hydroxylborite (Mg3(BO3)(OH)3): calculated and measured properties

Volume
- calculated, DFT (r2SCAN): 8.52 Å³/atom
- calculated, r2SCAN+rVV10: 8.45 Å³/atom
- lab: 8.27 Å³/atom (diffraction)